{"compound": "palladium selenate", "space_group": "No. 15", "method": "DFT-PBEsol", "lattice constant a [Å]": 7.814, "lattice constant b [Å]": 6.409, "lattice constant c [Å]": 7.666, "β of the conventional cell [°]": 98.80, "experiment": "a = 8.171, b = 5.286, c = 8.115 Å (single crystal, single-crystal X-ray diffraction, on the paper's own axes)"}
{"compound": "ordered Si0.5Ge0.5", "space_group": "No. 187", "method": "DFT-PBE", "lattice constant a [Å]": 3.953, "lattice constant c [Å]": 13.05}
{"compound": "rhombohedral indium oxide", "method": "DFT-PBEsol", "lattice constant a [Å]": 5.507, "lattice constant c [Å]": 14.52, "density [g/cm³]": 7.254, "mean distance to the nearest neighbour [Å]": 2.129, "shortest distance between two atoms [Å]": 2.129, "experiment": "a = 5.487, c = 14.51 Å (α, corundum), density = 7.311 g/cm³ (hexagonal)"}
{"compound": "AlBP2", "space_group": "P-4m2", "method": "DFT-PBEsol", "lattice constant a [Å]": 3.469, "lattice constant c [Å]": 5.219, "density [g/cm³]": 2.637, "mean distance to the nearest neighbour [Å]": 2.110, "mean distance from P to its 4 nearest neighbours [Å]": 2.178}
{"compound": "hafnium silicon selenide", "space_group": "No. 129", "system": "carbon substitutional on selenium (C_Se), doped at 1 in 16, biaxially strained by -1% in the (001) plane", "method": "DFT-PBEsol", "lattice constant a [Å]": 3.552, "lattice constant c [Å]": 8.264, "mean distance from the doped site to its 4 nearest neighbours [Å]": 2.325, "change in volume per atom [%]": -0.618}
{"compound": "TiSn3S4Te4", "space_group": "R3m", "method": "DFT-PBEsol", "lattice constant a [Å]": 7.801, "density [g/cm³]": 5.301, "mean distance to the nearest neighbour [Å]": 2.611, "mean distance from Te to its 4 nearest neighbours [Å]": 3.020}
{"compound": "CdB2HfO6", "space_group": "No. 148", "system": "silver substitutional on cadmium (Ag_Cd), substitution level 1/4", "method": "DFT-PBEsol", "lattice constant a [Å]": 4.900, "lattice constant c [Å]": 15.52, "mean distance from the doped site to its 6 nearest neighbours [Å]": 2.330, "change in volume per atom [%]": -0.230}
{"compound": "Nb2C", "space_group": "P-3m1", "system": "N substituting for C, 16.7% N", "method": "DFT-PBEsol", "lattice constant a [Å]": 3.107, "lattice constant c [Å]": 4.925, "mean distance from the doped site to its 6 nearest neighbours [Å]": 2.166, "change in volume per atom [%]": -0.484}
{"compound": "InAlO3", "space_group": "C2/m", "method": "DFT-PBE", "lattice constant a [Å]": 13.03, "lattice constant b [Å]": 3.198, "lattice constant c [Å]": 5.979, "density [g/cm³]": 5.160, "mean distance to the nearest neighbour [Å]": 1.860, "β of the conventional cell [°]": 101.2}
{"compound": "NbTaY2O7N", "space_group": "No. 1", "system": "long dopant–dopant distance", "method": "DFT-PBEsol", "lattice constant a [Å]": 6.632, "lattice constant b [Å]": 6.745, "lattice constant c [Å]": 7.012, "shortest distance between the two N atoms [Å]": 3.871}
{"compound": "vanadium dioxide(R)", "system": "bismuth substitutional on vanadium (Bi_V), Bi doping level: 12.5%", "method": "DFT-PBEsol", "lattice constant a [Å]": 4.601, "lattice constant c [Å]": 2.925, "mean distance from the doped site to its 6 nearest neighbours [Å]": 2.229, "change in volume per atom [%]": 7.017}
{"compound": "ordered GaP0.5As0.5", "space_group": "No. 156", "method": "DFT-PBEsol", "lattice constant a [Å]": 3.909, "lattice constant c [Å]": 6.447, "density [g/cm³]": 4.776, "mean distance to the nearest neighbour [Å]": 2.382, "shortest distance between two atoms [Å]": 2.364}
{"compound": "ordered W0.5Mo0.5Si2", "space_group": "No. 3", "method": "DFT-PBEsol", "lattice constant a [Å]": 4.579, "lattice constant b [Å]": 6.588, "lattice constant c [Å]": 7.925}
{"compound": "hafnium diselenide", "system": "isolated sheet", "method": "DFT-PBE", "lattice constant a [Å]": 3.770, "mean distance to the nearest neighbour [Å]": 2.688, "height between the outermost atoms [Å]": 3.154, "mean distance from Se to its 3 nearest neighbours [Å]": 2.688}
{"compound": "cubic perovskite cesium magnesium fluoride", "method": "DFT-PBEsol", "lattice constant a [Å]": 4.174, "density [g/cm³]": 4.892, "mean distance to the nearest neighbour [Å]": 2.260, "mean distance from Cs to its 12 nearest neighbours [Å]": 2.951}
{"compound": "zirconium molybdenum nitride (Zr3MoN4)", "space_group": "No. 187", "system": "hafnium substitutional on zirconium (Hf_Zr) (site 2 of 2), substitution level 1/12", "method": "DFT-PBE", "lattice constant a [Å]": 3.107, "lattice constant c [Å]": 11.06, "mean distance from the doped site to its 6 nearest neighbours [Å]": 2.250, "change in volume per atom [%]": -0.246}
{"compound": "zirconium vanadium nitride (ZrVN2)", "space_group": "No. 164", "system": "tantalum substitutional on zirconium (Ta_Zr), (0001) biaxial strain ε∥ = -4.5% (ordered-cell indexing), 1 of 9 sublattice sites", "method": "DFT-PBEsol", "lattice constant a [Å]": 2.804, "lattice constant c [Å]": 5.655, "mean distance from the doped site to its 6 nearest neighbours [Å]": 2.237, "change in volume per atom [%]": -0.255}
{"compound": "tantalum tungsten molybdenum nitride (TaWMo2N4)", "space_group": "No. 10", "method": "DFT (r2SCAN)", "lattice constant a [Å]": 4.946, "lattice constant b [Å]": 2.880, "lattice constant c [Å]": 5.749}
{"compound": "vanadium cobalt silicide (VCo2Si6)", "space_group": "No. 164", "system": "tin substitutional on silicon (Sn_Si) (next to 1 Co, 3 Si and 3 V), substitution level 1/24", "method": "DFT-PBE", "lattice constant a [Å]": 3.677, "lattice constant c [Å]": 10.72, "mean distance from the doped site to its 7 nearest neighbours [Å]": 2.700, "change in volume per atom [%]": 1.919}
{"compound": "ordered WS1.75Te0.25", "space_group": "No. 156", "system": "scandium substitutional on tungsten (Sc_W) (site 4 of 4), substitution level 1/12", "method": "PBE+D3(BJ)", "lattice constant a [Å]": 3.232, "lattice constant c [Å]": 24.43, "mean distance from the doped site to its 6 nearest neighbours [Å]": 2.517, "change in volume per atom [%]": 1.464}
{"compound": "ordered Sn0.75Si0.25O2", "space_group": "No. 148", "system": "bismuth substitutional on tin (Bi_Sn), substitution level 1/6", "method": "DFT-PBEsol", "lattice constant a [Å]": 6.937, "lattice constant c [Å]": 8.933, "mean distance from the doped site to its 6 nearest neighbours [Å]": 2.240, "change in volume per atom [%]": 3.439}
{"compound": "ε-gallium telluride", "system": "germanium substitutional on gallium (Ge_Ga) (site 1 of 2), substitution level 1/16", "method": "PBE+D3(BJ)", "lattice constant a [Å]": 4.092, "lattice constant c [Å]": 16.49, "mean distance from the doped site to its 4 nearest neighbours [Å]": 2.688, "change in volume per atom [%]": 0.317}
{"compound": "ScTaFeCo", "space_group": "P4mm", "method": "DFT-PBE", "lattice constant a [Å]": 3.076, "lattice constant c [Å]": 6.304, "density [g/cm³]": 9.486, "mean distance to the nearest neighbour [Å]": 2.642, "shortest distance between two atoms [Å]": 2.587}
{"compound": "CuZn", "space_group": "R-3m", "method": "DFT-PBEsol", "lattice constant a [Å]": 4.111, "lattice constant c [Å]": 5.066, "density [g/cm³]": 8.662, "mean distance to the nearest neighbour [Å]": 2.519, "mean distance from Zn to its 8 nearest neighbours [Å]": 2.523, "experiment": "CuZn (zhanghengite, Pm-3m): density = 8.32 g/cm³ (calculated from X-ray cell)"}